DFT results

1. YScCu2O4 [P-3m1], -1.2% biaxial strain in the (0001) plane: SevenNet-l3i5 (machine-learned potential) E_strained − E_unstrained 2.163 meV/atom, half-trace of the in-plane stress tensor (compression negative) -2.033 GPa
2. Mn2NiMoO6 [R3], at 8 GPa: SOGGA11 net spin moment 0.8 Bohr magnetons per atom
3. Cu4Zn5 [I4/mmm], +1% biaxial strain in the (001) plane: DFT (r2SCAN) density of electronic states g(E) within roughly 0.2 eV on either side of the Fermi level 0.213 states/eV per atom, half-trace of the in-plane stress tensor (compression negative) 0.648 GPa
4. K2AgF3 [P-3m1]: DFT (PBEsol) (remark: without LO-TO splitting) top zone-centre optical mode 281 cm^-1
5. CoCu3Ni3 [Imm2]: hybrid DFT (HSE06) net spin moment 0.6 Bohr magnetons per atom
6. In3Se3S [R-3m]: TM density of electronic states g(E) within roughly 0.4 eV on either side of the Fermi level 0.324 states/eV per atom
7. MgHgGe2P4 [I-4], -2.4% uniaxial strain along [001]: PBEsol+D3 volume 21 Å³ per atom
8. IrMn [P4/mmm]: DFT (PBEsol) volume 13 Å³ per atom [measured: volume 13.53 Å³/atom (diffraction)]
9. Hf2TiAl3C2 [P3m1]: PET-OMat-S (machine-learned potential) formation energy per atom -0.1 eV per atom
10. TlSnSbBr6 [P312]: DFT (PBEsol) formation energy per atom -0.8 eV per atom
11. Fr4CuBr3 [Cmmm]: DFT (PBEsol) hole effective mass mh* harmonically averaged over directions 1.406 m_0, G_Hill 4.92 GPa, Young's modulus (Voigt–Reuss–Hill average) 12.83 GPa, median photon energy hν for optical transitions 6.778 eV, Poisson's ratio νH in the Hill approximation 0.302
12. RbNaGeF6 [P312]: DFT (r2SCAN) conduction-band effective mass 0.66 m_0
13. BaTiS4 [C2/c]: DFT (PBEsol) (remark: doubtful) conduction-band effective mass 2.35 m_0
14. CaLa2SnO6 [R-3]: hybrid DFT (HSE06) conduction-band effective mass 0.49 m_0
15. CaHgAl4Ge2 [R-3m]: DFT (r2SCAN) volume 21 Å³ per atom
16. BaIn4GeSi2 [P4/mmm]: DFT (PBEsol) formation energy per atom -0.1 eV per atom